DFT results

1. Hf4ZrS9Te in P3m1, +3% uniaxial strain along [11-20]: HSE06+D3(BJ) computed band gap 0.00 eV
2. YAuSTe in R-3m: HSE12 computed band gap 2.02 eV
3. CaZr2Ir2 in I4/mmm, +1.5% biaxial strain in the (001) plane: HSE computed band gap 0.00 eV
4. V5Ni in Cmmm, on the lattice of V5Pt: HSE computed band gap 0.00 eV
5. Co4Pt in Immm, on the lattice of Co4Ni: HSEsol (remark: doubtful: the cell isn't fully relaxed) computed band gap 0.00 eV
6. W2V2Ge3Si5 in P4mm: LDA computed band gap 0.00 eV
7. wolframite-type MgMoO4 in P2/c, at 2 GPa: DD-RSH-CAM computed band gap 5.11 eV [expt.: MgMoO4 (C2/m): optical gap 4.97 eV (the energy at which the edge's Urbach tails converge, from 100 to 500 K, by optical absorption, on a single crystal)]
8. scheelite-type BiAsO4: r²SCAN+D3(BJ)-ATM computed band gap 3.57 eV